Simulation summary

GaCuBr4 (space group C2/m), uniaxially strained by +1% along [010] by PBE+D3(BJ) (remark: doubtful) -> lattice constant a 12.42 Å, mean transverse strain -0.383 %
BeTeO4 (space group I-4) by r²SCAN -> lattice constant a 4.911 Å, lattice constant c 7.373 Å, density 3.747 g/cm³, mean distance to the nearest neighbour 1.655 Å, shortest distance from Te to its first shell of neighbours 1.816 Å, longest distance from Te to its first shell of neighbours 1.816 Å
ZnTe (space group F-43m) by GGA-PBE -> lattice constant a 6.180 Å, density 5.431 g/cm³, mean distance to the nearest neighbour 2.676 Å, shortest distance from Zn to its first shell of neighbours 2.676 Å, longest distance from Zn to its first shell of neighbours 2.676 Å; vs measured: a = 6.101 Å (zincblende, 298 K), density = 5.636 g/cm³ (zincblende)
NaCsSe (space group P4/nmm) by GGA-PBE -> lattice constant a 5.030 Å, lattice constant c 8.228 Å, density 3.747 g/cm³, mean distance to the nearest neighbour 3.246 Å; vs measured: a = 4.99, c = 8.087 Å (diffraction)
orthorhombic perovskite MgGeO3 by GGA-PBEsol -> lattice constant a 5.143 Å, lattice constant b 7.251 Å, lattice constant c 4.963 Å, density 5.202 g/cm³, mean distance to the nearest neighbour 1.926 Å, shortest distance from Mg to its first shell of neighbours 2.036 Å; vs measured: MgGeO3 (ilmenite, R-3): density = 4.97 g/cm³
kawazulite (Bi2SeTe2) by rev-vdW-DF2 -> lattice constant a 4.331 Å, lattice constant c 30.26 Å, density 7.623 g/cm³, mean distance to the nearest neighbour 3.076 Å; vs measured: a = 4.28, c = 29.86 Å (tetradymite type, hexagonal axes), density = 7.5 g/cm³ (kawazulite)
AlBa3As3 (space group Cmce), biaxially strained by +4.5% in the (001) plane by GGA-PBEsol -> lattice constant a 20.61 Å, lattice constant b 7.122 Å, lattice constant c 12.92 Å, density 4.651 g/cm³, mean distance to the nearest neighbour 2.858 Å, shortest distance from Al to its first shell of neighbours 2.529 Å; vs measured: AlBa3As3 (Cmce): a = 19.854 Å (single crystal, 200 K, single-crystal X-ray diffraction, on the paper's own axes); unstrained AlBa3As3 (orthorhombic, Cmce): density = 4.87 g/cm³ (200 K, from X-ray cell)
SiGe (space group Cm), at 1 GPa by GGA-PBE -> lattice constant a 14.21 Å, lattice constant b 3.962 Å, lattice constant c 6.493 Å, density 3.690 g/cm³, mean distance to the nearest neighbour 2.393 Å, shortest distance from Ge to its first shell of neighbours 2.379 Å
WV2NbSi8 (space group Pmmm) by GGA-PBE -> lattice constant a 3.196 Å, lattice constant b 6.414 Å, lattice constant c 7.930 Å, density 6.162 g/cm³, mean distance to the nearest neighbour 2.573 Å, shortest distance from Si to its first shell of neighbours 2.508 Å
Al4ZnAg2Pd (space group Amm2), biaxially strained by +1.6% in the (010) plane by GGA-PBEsol -> lattice constant a 8.339 Å, lattice constant b 2.902 Å, lattice constant c 10.48 Å, density 6.486 g/cm³, mean distance to the nearest neighbour 2.655 Å, shortest distance from Ag to its first shell of neighbours 2.791 Å
NbCrN2 (space group P4/mmm) by GGA-PBEsol -> lattice constant a 3.026 Å, lattice constant c 4.219 Å, density 7.432 g/cm³, mean distance to the nearest neighbour 2.109 Å
Zr3NbO8 (space group I4/mmm), at 4.5 GPa by r²SCAN -> lattice constant a 5.035 Å, lattice constant c 10.06 Å, density 6.436 g/cm³, mean distance to the nearest neighbour 2.167 Å, shortest distance from O to its first shell of neighbours 2.161 Å, longest distance from O to its first shell of neighbours 2.187 Å
Ti2Ba2N3F3 (space group Cm), biaxially strained by +2.4% in the (010) plane by GGA-PBE -> lattice constant a 5.942 Å, lattice constant b 5.763 Å, lattice constant c 9.180 Å, density 4.959 g/cm³, mean distance to the nearest neighbour 2.114 Å, shortest distance from F to its first shell of neighbours 2.083 Å
Ir2CoO6 (space group C2/c) by PBE+U -> lattice constant a 10.41 Å, lattice constant b 9.111 Å, lattice constant c 5.265 Å, β of the conventional cell 100.6 °
MoW3Se8 (space group Pmm2), biaxially strained by -0.75% in the (010) plane by PBE+D3(BJ) -> lattice constant a 3.253 Å, lattice constant b 12.79 Å, lattice constant c 5.635 Å, density 9.060 g/cm³, mean distance to the nearest neighbour 2.527 Å, shortest distance from Se to its first shell of neighbours 2.523 Å
Ge2SiC (space group R3m) by r2SCAN+rVV10 -> lattice constant a 3.148 Å, lattice constant c 27.49 Å, density 3.913 g/cm³, mean distance to the nearest neighbour 2.255 Å
2H-WSSe by PBE+D3(BJ) -> lattice constant a 3.216 Å, lattice constant c 12.44 Å, density 8.795 g/cm³, mean distance to the nearest neighbour 2.452 Å
hcp Ni (space group P63/mmc), +3% biaxial strain in the (0001) plane by GGA-PBEsol -> lattice constant a 2.520 Å, lattice constant c 3.922 Å, density 9.036 g/cm³, mean distance to the nearest neighbour 2.442 Å, shortest distance from Ni to its first shell of neighbours 2.442 Å, longest distance from Ni to its first shell of neighbours 2.520 Å; vs measured: unstrained Ni (cubic, Fm-3m): density = 8.9 g/cm³ (293 K); unstrained Ni (hexagonal, P63/mmc): a = 2.5, c = 4.09 Å (condensed from nickel vapour)
SnCdGe2O7 (space group C2), uniaxially strained by +1% along [100] by r²SCAN -> lattice constant a 6.981 Å, lattice constant b 8.641 Å, lattice constant c 4.849 Å, density 5.671 g/cm³, mean distance to the nearest neighbour 1.817 Å, shortest distance from O to its first shell of neighbours 1.739 Å
Pb6ZnNi2Ca2 (space group Cmcm) by GGA-PBE -> lattice constant a 6.567 Å, lattice constant b 26.98 Å, lattice constant c 6.570 Å
Sn2Si3Ge5 (space group Cm), +2.4% biaxial strain in the (100) plane by GGA-PBEsol -> lattice constant a 13.55 Å, lattice constant b 4.171 Å, lattice constant c 10.22 Å, density 4.577 g/cm³, mean distance to the nearest neighbour 2.478 Å, shortest distance from Si to its first shell of neighbours 2.425 Å
Mo3WHf2N6 (space group P3m1), uniaxially strained by +0.8% along [0001] by r²SCAN -> lattice constant a 2.918 Å, lattice constant c 17.31 Å, density 11.87 g/cm³, mean distance to the nearest neighbour 2.208 Å, shortest distance from W to its first shell of neighbours 2.196 Å, longest distance from W to its first shell of neighbours 2.205 Å
Cd4S2SeTe (space group Cm), +3% uniaxial strain along [010] by GGA-PBEsol -> lattice constant a 15.66 Å, lattice constant b 4.423 Å, lattice constant c 7.292 Å, density 5.336 g/cm³, mean distance to the nearest neighbour 2.589 Å, shortest distance from Cd to its first shell of neighbours 2.541 Å
V3Ta2CN4 (space group P3m1) by GGA-PBE -> lattice constant a 2.865 Å, lattice constant c 13.74 Å, density 9.910 g/cm³, mean distance to the nearest neighbour 2.120 Å, shortest distance from V to its first shell of neighbours 2.084 Å, longest distance from V to its first shell of neighbours 2.142 Å
NaCr3Al4O12 (space group R-3) by PBE+U -> lattice constant a 10.37 Å, lattice constant c 6.071 Å
HgSO4 (space group F-43m), at 8 GPa by GGA-PBE -> lattice constant a 8.189 Å, density 3.588 g/cm³, mean distance to the nearest neighbour 1.560 Å, shortest distance from Hg to its first shell of neighbours 2.092 Å, longest distance from Hg to its first shell of neighbours 2.092 Å, change in volume -10.76 %; vs measured: HgSO4 (rhombic, Pmn21) at ambient pressure: density = 6.47 g/cm³ (293 K)
Pd2GeSi (space group P4/mmm), at 8 GPa by GGA-PBE -> lattice constant a 2.977 Å, lattice constant c 6.551 Å, density 8.966 g/cm³, mean distance to the nearest neighbour 2.610 Å, mean distance from the Pd site to its 13 nearest neighbours 2.781 Å
RuFe (space group Cmmm) by GGA-PBE -> lattice constant a 2.855 Å, lattice constant b 4.376 Å, lattice constant c 4.232 Å, density 9.855 g/cm³, mean distance to the nearest neighbour 2.553 Å
CuPt-ordered In2PAs, at 1 GPa by GGA-PBE -> lattice constant a 4.268 Å, lattice constant c 20.93 Å, density 5.063 g/cm³, mean distance to the nearest neighbour 2.592 Å, mean distance from the In site to its 4 nearest neighbours 2.615 Å
FeNaO2 (space group C2/m), uniaxially strained by +2% along [001] by GGA-PBEsol -> lattice constant a 5.320 Å, lattice constant c 5.698 Å, density 4.372 g/cm³, shortest distance from Na to its first shell of neighbours 2.356 Å, longest distance from Na to its first shell of neighbours 2.421 Å, mean transverse strain -0.359 %; vs measured: unstrained FeNaO2 (phase not stated): density = 4.05 g/cm³
NbTaLi2O6 (space group R3), uniaxially strained by -1% along [0001] by GGA-PBEsol -> lattice constant a 5.153 Å, lattice constant c 13.66 Å, density 6.088 g/cm³, mean distance to the nearest neighbour 1.932 Å, shortest distance from Nb to its first shell of neighbours 1.899 Å, longest distance from Nb to its first shell of neighbours 2.077 Å
PtVTe4 (space group P2/m), at 4 GPa by GGA-PBEsol -> lattice constant a 5.483 Å, lattice constant b 3.760 Å, lattice constant c 6.754 Å, density 9.023 g/cm³, mean distance to the nearest neighbour 2.656 Å, shortest distance from Pt to its first shell of neighbours 2.645 Å